Computed values

formula  space group  method  atomic volume [Å³/atom]  measured
KSbF6  I4/m  PBE0  23.2  -
Cr4NiAs5  C2  DFT-r2SCAN  16.2  -
MgFe2O4  P21/c  r²SCAN+U  9.9  MgFe2O4 (P4122): volume = 9.98 Å³/atom (diffraction)
Rb4BeP2  R-3m  DFT-r2SCAN  36.2  -
LiMnCrO3  C2  r²SCAN+U  9.5  -
Ni2MnO4  C2/m  r²SCAN+U  9.9  -
Zr3OS  Cmcm  DFT-PBE  15.9  -
RbNaFe2O4  P21  DFT-r2SCAN  15.4  -